{"formula": "BiTeI", "sg": "P3m1", "xc": "PET-MAD-S 1.6+D3(BJ) (machine-learned potential)", "enthalpy of formation [eV atom⁻¹]": -0.55, "experiment": "formation enthalpy = -82.58 kJ/mol, or -0.2853 eV/atom (298 K, EMF data of Aliev and Babanly 2008)"}
{"formula": "ordered Na0.5Li0.5Ti2O4", "sg": "F-43m", "xc": "PBEsol", "enthalpy of formation [eV atom⁻¹]": -2.90}
{"formula": "Li2BiNbO6", "sg": "R3", "xc": "PBEsol", "enthalpy of formation [eV atom⁻¹]": -1.97}
{"formula": "AgMg2GaSe4", "sg": "Pmn2_1", "xc": "PET-MAD-S 1.6 (machine-learned potential)", "enthalpy of formation [eV atom⁻¹]": -1.00}
{"formula": "PbSi3C3Sn", "sg": "Pm", "xc": "rSCAN", "remark": "doubtful: it includes the strain energy of another functional's geometry", "enthalpy of formation [eV atom⁻¹]": 0.43}
{"formula": "Nb8C3N3", "sg": "C222", "xc": "SCAN", "remark": "doubtful: it includes the strain energy of another functional's geometry", "enthalpy of formation [eV atom⁻¹]": -0.87}
{"formula": "WS2", "sg": "P6_3/mmc", "xc": "rev-vdW-DF2", "remark": "doubtful: it includes the strain energy of another functional's geometry", "enthalpy of formation [eV atom⁻¹]": -0.99, "experiment": "formation enthalpy = -0.8962 eV/atom (thermochemical tables)"}
{"formula": "ordered K0.5Na0.5BiHf2O6", "sg": "Pmm2", "xc": "PBE", "remark": "doubtful: it includes the strain energy of another functional's geometry", "enthalpy of formation [eV atom⁻¹]": -2.70}
{"formula": "AsP", "sg": "R3m", "xc": "SevenNet-l3i5 (machine-learned potential)", "enthalpy of formation [eV atom⁻¹]": 0.05}
{"formula": "ordered In1.5Ga0.5S3", "sg": "R3", "xc": "PET-OMat-S (machine-learned potential)", "enthalpy of formation [eV atom⁻¹]": -0.50}
{"formula": "CdHgSSe", "sg": "R3m", "xc": "PBE", "enthalpy of formation [eV atom⁻¹]": -0.39}
{"formula": "MnFeCo2", "sg": "Imm2", "xc": "MACE-MPA-0 (machine-learned potential)", "enthalpy of formation [eV atom⁻¹]": 0.04}
{"formula": "CoNiCu", "sg": "C2/m", "xc": "PBEsol", "enthalpy of formation [eV atom⁻¹]": 0.05}
{"formula": "PdCoO2 delafossite", "xc": "PBEsol", "enthalpy of formation [eV atom⁻¹]": -0.93}
{"formula": "InGa6As2Sb5", "sg": "R3m", "xc": "PET-OMAD-S (machine-learned potential)", "enthalpy of formation [eV atom⁻¹]": -0.15}
{"formula": "Sr2PdAu3Ge4", "sg": "C222", "xc": "PBEsol", "enthalpy of formation [eV atom⁻¹]": -0.58}
{"formula": "Li4RhH4", "sg": "I4/m", "xc": "PBEsol", "enthalpy of formation [eV atom⁻¹]": -0.45}
{"formula": "ordered WTe1.5S0.5", "case": "two-dimensional (2D) nanosheet", "xc": "PBEsol", "enthalpy of formation [eV atom⁻¹]": -0.27}
{"formula": "3R-InSe", "xc": "LDA", "enthalpy of formation [eV atom⁻¹]": -0.50, "experiment": "formation enthalpy = -118 kJ/mol (rhombohedral, 298 K)"}
{"formula": "ordered Ta1.5Nb1.5S2O2", "sg": "Pm", "xc": "PBEsol", "enthalpy of formation [eV atom⁻¹]": -1.58}
{"formula": "ordered Sr0.5Ca0.5Mg2", "sg": "P6_3mc", "xc": "PBEsol", "enthalpy of formation [eV atom⁻¹]": -0.11}
{"formula": "K2NiF4-type Ba2PbO4", "xc": "r2SCAN", "remark": "doubtful: it includes the strain energy of another functional's geometry", "enthalpy of formation [eV atom⁻¹]": -2.24}
{"formula": "NbW2V3C3", "sg": "R3", "xc": "PET-OMat-S (machine-learned potential)", "enthalpy of formation [eV atom⁻¹]": -0.38}
{"formula": "Nb2Cr2CN", "sg": "P4mm", "xc": "r2SCAN", "enthalpy of formation [eV atom⁻¹]": -0.57}
{"formula": "CrFeAs", "sg": "P4/nmm", "xc": "SevenNet-0 (machine-learned potential)", "remark": "doubtful: it relaxed to a cell whose proportions differ from the given one's by over 8%", "enthalpy of formation [eV atom⁻¹]": -0.19}
{"formula": "Y7ScIn4N12", "sg": "I4/mmm", "xc": "r2SCAN", "enthalpy of formation [eV atom⁻¹]": -1.27}
{"formula": "ZrSnS2Se2", "sg": "Pm", "xc": "PBE+D3(BJ)", "enthalpy of formation [eV atom⁻¹]": -0.93}
{"formula": "WMoGeSi3", "sg": "Amm2", "xc": "PBEsol", "remark": "doubtful: it includes the strain energy of another functional's geometry", "enthalpy of formation [eV atom⁻¹]": -0.40}
{"formula": "ScGa3Al2N6", "sg": "P3m1", "xc": "LDA", "remark": "doubtful: it includes the strain energy of another functional's geometry", "enthalpy of formation [eV atom⁻¹]": -1.27}
{"formula": "TiBr3Cl", "sg": "C2", "xc": "LDA", "remark": "doubtful: it includes the strain energy of another functional's geometry", "enthalpy of formation [eV atom⁻¹]": -1.58}
{"formula": "ordered Co2Hf0.5Zr0.5Si0.5Ge1.5", "sg": "Amm2", "xc": "PBE", "enthalpy of formation [eV atom⁻¹]": -0.53}
{"formula": "YScNb2O8", "sg": "P2", "xc": "PBE", "enthalpy of formation [eV atom⁻¹]": -3.10}